* t-ZrO2, under biaxial strain of -1% in the (001) plane: HSE06@PBE computed band gap 6.14 eV; vs experiment: unstrained ZrO2 (tetragonal, P42/nmc): band gap 5.8 eV
* BaAl2ZrO6 in #121: PBEsol computed band gap 3.02 eV
* Zr4Al2CN in P-3m1: LDA computed band gap 0.00 eV
* AlB2P3 in #63: HSE06@PBE computed band gap 0.99 eV
* Li2FeCuO4 in I-4m2, -1.5% uniaxial strain along [001]: PBEsol computed band gap 0.00 eV
* Ge3SiO8 in P2, -2.25% biaxial strain in the (100) plane: HSE06@PBE computed band gap 4.96 eV
* GaB3As4 in #160: LDA (remark: doubtful: so small a gap may close between the k-points) computed band gap 0.04 eV
* wurtzite CdSe in P63mc: r2SCAN computed band gap 1.10 eV; vs experiment: band gap 1.75 eV (wurtzite, 300 K)
* ordered W0.5Mo0.5S2, two-dimensional (2D) nanosheet, uniaxially strained by +0.75% along a shortest lattice vector: HSE06 computed band gap 2.19 eV
* Co4HfNbSi4 in Cmmm, +2.4% biaxial strain in the (010) plane, other dimensions held: LDA computed band gap 0.00 eV
* MgSiO3 in #12, under biaxial strain of +2% in the (001) plane: PBE0@PBE computed band gap 6.99 eV; vs experiment: unstrained MgSiO3 (enstatite, Pbca): band gap 8.8 eV (300 K, normal-incidence specular reflectance)
* AlAg in #166: AM05 computed band gap 0.00 eV
* 4H-ZnSe: HSE06@PBE computed band gap 2.41 eV; vs experiment: ZnSe (F-43m): band gap 2.6 eV (300 K)
* Mg2SSe in P-4m2, +1% uniaxial strain along [110], other dimensions held: PBEsol computed band gap 2.66 eV
* ordered InP0.5As0.5 in #115, [001] axis strained uniaxially by +2.25%: B3LYP computed band gap 0.99 eV
* ZnN4H8Br2 in C2/m, +2% biaxial strain in the (001) plane, other dimensions held: HSE06@PBE computed band gap 5.56 eV
* CdZn5S5Te in #156: PW91 computed band gap 0.00 eV
* CuInPI in I212121, +1.5% shear strain between [010] and [001]: HSE06 (remark: doubtful: the step to a band edge, which was taken from another method's bands, may not hold here) computed band gap 1.05 eV
* ordered Zr0.5Ti0.5PdSi2 in #6, under biaxial strain of -1% in the (100) plane: vdW-DF-C09 computed band gap 0.00 eV
* Li2CoTiO4 in #1, P1 ordering: HSE06 (remark: not the ground state) computed band gap 2.81 eV
* AlN, [0001] axis strained uniaxially by +1.2%: PBE computed band gap 4.17 eV; vs experiment: unstrained AlN (adamantine, P63mc): band gap 6.2 eV (300 K)
* Ta2Nb2TiMoN6 in #174: PBEsol computed band gap 0.00 eV
* ordered W0.5Mo0.5SeTe in #187, (0001) plane strained biaxially by +2.4%, remaining dimensions unchanged: PBEsol0 computed band gap 1.56 eV
* trigonal Te in P3121: r2SCAN computed band gap 0.51 eV; vs experiment: band gap 0.33 eV